Computed values

- rock-salt SnTe (Fm-3m), uniaxially strained by -1.6% along [001]: rVV10 volume per atom 33.1 Å^3/atom; vs expt.: unstrained SnTe (Fm-3m): volume = 31.45 Å³/atom (diffraction)
- Hf₄TiMo (Amm2): HSE12s volume per atom 20.6 Å^3/atom
- TiGeO₄ (Cmmm): r2SCAN volume per atom 9.9 Å^3/atom
- KCaSn₂O₆ (Cmmm): SevenNet-0 (machine-learned potential) volume per atom 13.7 Å^3/atom
- VPd3 (P63/mmc): SevenNet-0 (machine-learned potential) volume per atom 14.8 Å^3/atom; vs expt.: VPd3 (I4/mmm): volume = 14.34 Å³/atom (diffraction)
- HfTi₄C₅ (R-3m), uniaxially strained by -3% along [11-20]: PBEsol volume per atom 10.2 Å^3/atom
- Ti₂Cu₆B (Fm-3m): PET-OMat-S (machine-learned potential) volume per atom 12.6 Å^3/atom
- In₂HfBr₂I₄ (C2/m), +1.5% biaxial strain parallel to (100): MACE-MPA-0 (machine-learned potential) volume per atom 42.3 Å^3/atom